formula & space group & lab value & functional & remark & V/N [Å3/atom] \\
\hline
U$_2$Ir$_2$Sn & P4/mbm & - & DFT (PBEsol) & - & 20.0 \\
Cu2ZrSSeTe & C2/m & - & hybrid DFT (HSE06) & - & 23.1 \\
chalcopyrite ZnSnSb$_2$ & - & - & DFT (PBEsol) & - & 31.1 \\
BiSb$_3$O$_2$S$_4$ & Cm & - & DFT (PBEsol) & - & 20.8 \\
YU$_3$Bi$_4$ & Pm$\bar{3}$m & - & PET-OMat-S (machine-learned potential) & - & 32.4 \\
K$_2$Cd$_2$F$_2$BrCl$_3$ & Pm & - & DFT (r2SCAN) & - & 27.1 \\
CaAg$_4$Bi & F$\bar{4}$3m & - & OFR2 & - & 20.8 \\
Fe$_4$PdPtB$_4$ & P4/m & - & rMS-RPBEl & - & 9.7 \\
NiBi3 & Pnma & - & MACE-MPA-0 (machine-learned potential) & - & 27.2 \\
Ir$_2$Ag$_3$PtNi$_2$Al$_8$ & Amm2 & - & DFT (r2SCAN) & - & 14.1 \\
SnSTe & P2$_1$/c & - & PET-OMat-S+D3(BJ) (machine-learned potential) & - & 31.2 \\
WCo3 & I4/mmm & WCo3 (P63/mmc): volume 11.69 Å³/atom (diffraction) & MACE-MPA-0 (machine-learned potential) & - & 11.6 \\
Li$_2$ZrF$_6$ & P$\bar{3}$1m & volume 11.12 Å³/atom (diffraction) & PET-OMat-S (machine-learned potential) & - & 11.5 \\
Sc$_4$N$_2$Se$_3$ & C2/m & - & DFT (r2SCAN) & - & 19.1 \\
La$_2$GeI$_2$ & P$\bar{3}$m1 & volume 37.29 Å³/atom (diffraction) & r²SCAN+rVV10 & - & 37.7 \\
BaSr$_2$CaO$_4$ & P4/mmm & - & rigid-ion Morse (force field) & - & 17.2 \\
Sr$_2$Pt$_2$GaAl & Ibam & - & DFT (PBEsol) & - & 22.8 \\
Hg$_2$Zn$_3$Se$_2$S$_2$Te & Pm & - & DFT (r2SCAN) & - & 25.2 \\
In$_4$AlPAs$_4$ & I$\bar{4}$m2 & - & DFT (r2SCAN) & - & 26.7 \\
AuBi & Fm$\bar{3}$m & - & DFT (r2SCAN) & - & 25.5 \\
ZrNiGa & P$\bar{6}$2m & - & DFT (PBEsol) & - & 15.2 \\
VRh$_4$Pt$_4$ & I4/mmm & - & PET-OMat-S (machine-learned potential) & - & 14.6 \\
Mo$_5$S$_7$SeTe$_2$ & Cm & - & r²SCAN+D3(BJ) & - & 19.8 \\
Mg2GeSiN4 & Pmn21 & - & PET-OMAD-S (machine-learned potential) & - & 11.2 \\
Ti3Mo & Fm-3m & - & DFT (PBEsol) & - & 16.0 \\
HfSn$_3$Te$_4$ & I4mm & - & rVV10 & - & 32.4 \\
K$_2$Na$_2$OBr$_2$ & I4/mmm & - & DFT (LDA) & - & 25.6 \\
Mn$_3$Cr$_7$FeSi$_5$ & R3m & - & DFT (PBEsol) & doubtful & 11.3 \\
Ta$_2$CoNi$_5$Al$_4$ & I4/mmm & - & DFT (PBEsol) & - & 12.3 \\
CaAg2GaS4 & I-42m & - & DFT (r2SCAN) & - & 20.9 \\
Cs$_2$PdH$_4$ & P4$_2$/mnm & - & hybrid DFT (HSE06) & - & 24.9 \\
W2S3Se & P21/m & - & PET-MAD-S 1.6+D3(BJ) (machine-learned potential) & - & 18.7 \\